Compound & Symmetry & System & Functional & Result & observed \\
\hline
MgMo₃S₄ & P1̄ & - & r2SCAN+rVV10 & mass per unit volume 5.22 g/cm3; energy relative to competing phases -9 meV/atom; crystal binding energy relative to isolated atoms 5.01 eV atom⁻¹ & - \\
CuMgP₂O₇ & P1̄ & - & the RPA on the spins' coupling (on r2SCAN+U's orbitals) & E_AFM − E_FM (RPA) -4 meV per magnetic atom & - \\
Ti₆GeN & R3̄m & (112̄3) surface plane & r2SCAN & specific surface energy 2.28 J/m² & - \\
CdBeSi₂N₄ & I4̄ & - & HSE06 & Heyd–Scuseria–Ernzerhof (HSE06) bulk modulus B 207 GPa; shear modulus (HSE06) 120 GPa; HSE06 Young's modulus 302 GPa & - \\
Cs₂SiCl₆ & Fm3̄m & - & r2SCAN+rVV10 & heat of formation -1.89 eV atom⁻¹ & - \\
A15 Ti₃Au & - & no spin & r2SCAN & volume 16.4 Å^3/atom & Ti3Au (Pm-3n): volume 16.54 Å³/atom (diffraction) \\
BeSiAsP & I2₁2₁2₁ & - & r2SCAN & volume 17.8 Å^3/atom & - \\
Ba₂O(OH)₂ & R3̄m & - & r2SCAN & volume 16.9 Å^3/atom & - \\
AgMnF6 & P-1 & - & r2SCAN & heat of formation -2.16 eV atom⁻¹ & - \\
Ti₂Sn & P6₃/mmc & - & r2SCAN+DMFT at 600 K with a fixed double counting, paramagnetic & energy gap from paramagnetic DMFT 0.0 eV; highest DMFT-calculated instantaneous local moment along the quantization axis 1.65 μ_B; largest long-lived local moment along one axis in paramagnetic DMFT 0.19 μ_B & - \\
Mg4TiN4 & P-1 & - & r2SCAN & mass per unit volume 3.13 g/cm3; energy relative to competing phases 34 meV/atom; crystal binding energy relative to isolated atoms 4.58 eV atom⁻¹ & - \\
Ga₂VO₄ & Imma & - & r2SCAN+U+rVV10 & B_0 204 GPa & - \\
Ba₂Ca₂As₂O & I4/mmm & - & r2SCAN+rVV10 & total magnetic moment per atom 0.00 μB/atom & - \\
Hf₄NbSn₃ & I4/mcm & - & r2SCAN & heat of formation -0.40 eV atom⁻¹ & - \\
Fe₃Si & Fm3̄m & - & r2SCAN & B_0 176 GPa & - \\
V2GeN & P63/mmc & (10-11) surface & r2SCAN & specific surface energy 1.64 J/m² & - \\
FeZrSbO₆ & P4₂nm & (110) surface plane & r2SCAN+U & ionization potential (IP) 7.37 eV & - \\
chalcopyrite CuGaTe2 & I-42d & - & r2SCAN+rVV10 & B_0 58 GPa & bulk modulus 51.5 GPa (from speeds of sound) \\
Sc₂V₃O₈ & C2/m & - & HSE06 & computed minimum direct energy gap 2.15 eV; mass per unit volume 4.37 g/cm3; energy relative to competing phases 6 meV/atom & - \\
Hf2Ni3Si & P63/mmc & - & the RPA on the bulk modulus (on r2SCAN's orbitals) & B_0 (RPA) 186.7 GPa & - \\
Si₃As₄ & P4̄3m & (100) surface plane & r2SCAN & specific surface energy 0.64 J/m² & - \\
SrBi₂O₆ & P3̄1m & - & G0W0@r2SCAN (with r2SCAN's spin-orbit coupling added) & computed E_g,dir − E_g (G0W0+SOC) 0.19 eV & - \\
BaO3 & Aea2 & - & r2SCAN & volume 16.8 Å^3/atom & - \\
pyrochlore Y₂Ru₂O₇ & - & - & r2SCAN & volume 11.9 Å^3/atom & - \\